{"compound": "monoclinic Ga3P2As", "space_group": "Cm, monoclinic", "system": "Se on the As site (Se_As) (site 2 of 2), 1 in 6", "method": "r2SCAN meta-GGA", "unit-cell parameter a [angstrom]": 12.93, "length of lattice vector b [angstrom]": 3.909, "cell length c [angstrom]": 11.09, "⟨d⟩ from the doped site to its 4 NNs [angstrom]": 2.542, "change in cell volume per atom [%]": 0.472}
{"compound": "rhombohedral ordered MgSi0.5Ge0.5O3", "space_group": "R3, rhombohedral", "system": "Ga on the Si site (Ga_Si), 1 in 4", "method": "r2SCAN meta-GGA", "total spin moment ms of the cell [μ_B]": 1, "maximum site-projected spin moment [μ_B]": 0.083}
{"compound": "trigonal CdGeN2 (11-20)", "space_group": "P3m1, trigonal", "system": "4.9 Å film", "method": "DFT (PBEsol)", "mean nearest-neighbor separation [angstrom]": 1.896, "slab thickness d between the centres of the outermost atoms [angstrom]": 3.781, "smallest interatomic separation [angstrom]": 1.742}
{"compound": "tetragonal TiSiO4", "space_group": "I41md, tetragonal", "method": "DFT (PBEsol)", "mean clamped-ion dielectric constant": 5.903, "direction-averaged n(0)": 2.430}
{"compound": "orthorhombic Mo2C (0 1 0)", "system": "12.0 Å film", "method": "DFT (PBEsol)", "mean nearest-neighbor separation [angstrom]": 2.069, "slab thickness d between the centres of the outermost atoms [angstrom]": 10.62, "smallest interatomic separation [angstrom]": 2.015}
{"compound": "FePtNi", "space_group": "P3m1", "method": "DFT (PBEsol)", "enthalpy of formation [eV atom⁻¹]": 0.0}
{"compound": "hexagonal Co3Ti3GeSi2", "space_group": "P-62m, hexagonal", "method": "DFT (PBEsol)", "mean density of states in a window of roughly ±0.4 eV centred on EF [states/eV per atom]": 0.719}
{"compound": "hexagonal diamond Si", "space_group": "P63/mmc", "system": "(10-10) surface, 10.0 Å film, hydrogen-capped", "method": "HSEsol", "conduction band minimum below the vacuum level [eV]": 3.6}
{"compound": "NaCl-type CsF", "method": "DFT (PBEsol)", "electron effective mass [m_e]": 0.40}
{"compound": "orthorhombic PdNi3 (1 0 0)", "space_group": "Pmmn, orthorhombic", "system": "6.3 Å film", "method": "DFT (PBE)", "calculated energy band gap [eV]": 0.0}
{"compound": "monoclinic ordered Sb2Se0.5S0.5Te2", "space_group": "Pm, monoclinic", "method": "DFT (PBEsol)", "remark": "doubtful: it includes the strain energy of another functional's geometry", "enthalpy of formation [eV atom⁻¹]": -0.1}
{"compound": "Sn2ZnO3", "space_group": "P21/m", "method": "PBE+D3(BJ)", "unit-cell parameter a [angstrom]": 5.983, "length of lattice vector b [angstrom]": 4.018, "cell length c [angstrom]": 8.687, "ρ [g/cm^3]": 5.638, "mean nearest-neighbor separation [angstrom]": 2.112, "lattice parameter β (conventional cell) [deg]": 98.38}
{"compound": "monoclinic AlGaO3 (1 0 0)", "system": "11.9 Å film", "method": "HSE06@PBE", "conduction band minimum below the vacuum level [eV]": 3.7}
{"compound": "WMo2CrN4", "space_group": "P3m1", "system": "neutral Mo vacancy (site 2 of 2), 32-atom cell, from the pure elements", "method": "MACE-MPA-0 (machine-learned potential)", "defect formation energy [eV]": 1.0}
{"compound": "clinopyroxene MgGeO3 (0 0 1)", "system": "7.6 Å film", "method": "PW91", "remark": "doubtful: it includes the strain energy of another functional's geometry", "surface energy σ [J/m^2]": 1.3}
{"compound": "monoclinic ordered Mg0.5Zn0.5Al2O4", "space_group": "Cm, monoclinic", "system": "neutral O-site vacancy (V_O) (site 4 of 8), 28-atom cell, from the pure elements", "method": "DFT (PBEsol)", "remark": "doubtful: it includes the strain energy of another functional's geometry", "defect formation energy [eV]": 4.2}
{"compound": "tetragonal TaScO4 (1 0 0)", "space_group": "I-4m2, tetragonal", "system": "3.9 Å film", "method": "DFT (PBEsol)", "surface energy σ [J/m^2]": 0.7}
{"compound": "trirutile TiLi2F6 (0 0 1)", "system": "4.5 Å film", "method": "DFT-LDA", "VBM depth below vacuum [eV]": 8.4}
{"compound": "hexagonal CrSr3N3", "space_group": "P63/m, hexagonal", "method": "DFT (PBE)", "unit-cell parameter a [angstrom]": 7.827, "cell length c [angstrom]": 5.252, "ρ [g/cm^3]": 4.253, "mean nearest-neighbor separation [angstrom]": 2.136, "smallest interatomic separation [angstrom]": 1.727, "experimental value": "a = 7.724, c = 5.249 Å (single crystal, single-crystal X-ray diffraction)"}
{"compound": "trigonal ordered In0.25Ga0.75Se", "space_group": "P3m1, trigonal", "system": "Cd on the In site (Cd_In), 1 in 4", "method": "PBE+D3(BJ)", "unit-cell parameter a [angstrom]": 3.836, "cell length c [angstrom]": 15.96, "⟨d⟩ from the doped site to its 4 NNs [angstrom]": 2.615, "change in cell volume per atom [%]": -1.153}
{"compound": "Si3CGe2", "space_group": "I-4m2", "system": "neutral Si-on-Ge antisite, 30-atom cell, from the pure elements", "method": "TPSS", "remark": "doubtful: it includes the strain energy of another functional's geometry", "defect formation energy [eV]": -0.5}
{"compound": "tetragonal ordered Hf0.5Ti0.5C", "space_group": "P4/mmm, tetragonal", "method": "MACE-MPA-0 (machine-learned potential)", "mean atomic volume [Å³ per atom]": 12}
{"compound": "trigonal Y3Si2I", "space_group": "P-3m1, trigonal", "system": "Sb on the Si site (Sb_Si), 1 in 8", "method": "DFT (PBEsol)", "unit-cell parameter a [angstrom]": 4.184, "cell length c [angstrom]": 10.57, "⟨d⟩ from the doped site to its 6 NNs [angstrom]": 2.974, "change in cell volume per atom [%]": 1.946}
{"compound": "GaNbO4", "space_group": "Cmmm", "system": "(010) surface, 10.0 Å film", "method": "DFT (PBE)", "VBM depth below vacuum [eV]": 7.2}